First-principles data

crystal, space group, system, theory, remark, volume [Å³ per atom], observed
WCrPd₄, P4/mmm, -, r2SCAN, not the ground state; doubtful, 14, -
Co₆Mg₃Al₂Si, Immm, -, HSEsol, -, 11, -
Sb₂Se₂Te, R3̄m, +2% uniaxial strain along [0001], PET-OMAD-S+D3(BJ) (machine-learned potential), -, 26, unstrained Sb2Se2Te (R3m): volume = 28.79 Å³/atom (diffraction)
In₃Ga₂As₃Sb₂, Imm2, +3% uniaxial strain along [010], r2SCAN, -, 29, -
Hf5C4O, R-3m, -3% uniaxial strain along [11-20], PBEsol, -, 12, -
InGa₄P₂As₃, Imm2, -, HSE06, -, 23, -
Cu2CdSiSe4, I-42m, -, SevenNet-0 (machine-learned potential), -, 23, -
Ba₃Mg₂Cu₂Bi₄, P3̄m1, -, PBEsol, -, 31, -
ZnWO₄, C2, -, HSE06, -, 12, ZnWO4 (P2/c): volume = 11.03 Å³/atom (diffraction)
Ba₂TiSnO₆, Fm3̄m, -0.75% biaxial strain in the (001) plane, SevenNet-l3i5 (machine-learned potential), -, 14, -
Cd₂SnSiAs₄, Aem2, -, PET-OMAD-S (machine-learned potential), -, 26, -
Ga₄AlB₃As₈, Pmm2, -, PBEsol, -, 19, -
CS₂, Pnma, -, LDA, -, 22, -
Zr₄ZnCd, P4/nmm, -, PET-MAD-S 1.6 (machine-learned potential), -, 21, -
CaAuBi, P6₃/mmc, at 8 GPa, PBEsol, doubtful: it relaxed to a cell whose proportions differ from the given one's by over 8%, 23, CaAuBi (F-43m) at ambient pressure: volume = 26.80 Å³/atom (diffraction)
Br₃F, Cmc2₁, -, r2SCAN+D3(BJ), -, 27, -
AgCr₄MnSe₈, F4̄3m, -0.8% biaxial strain in the (001) plane, PET-OMat-S (machine-learned potential), -, 22, -
CAl₄Br₆O, R3m, -, HSE06+D3(BJ), -, 28, -
Au₁₂Zn₃Cu, Im3̄m, +2.4% biaxial strain in the (001) plane, PET-OMAD-S (machine-learned potential), -, 16, -
Zr₂AuNiCu₂In₂, P4̄m2, -, PET-OMat-S (machine-learned potential), -, 17, -
GaAl5P4As2, Cm, -, r2SCAN, -, 21, -
Mn₄Co₂GaSi, P4̄m2, -, PBEsol, doubtful, 11, -
CaYPd₂Sn₂, P3̄m1, -, SOGGA, -, 22, -
SrO4, C2/c, -, PBEsol, -, 12, -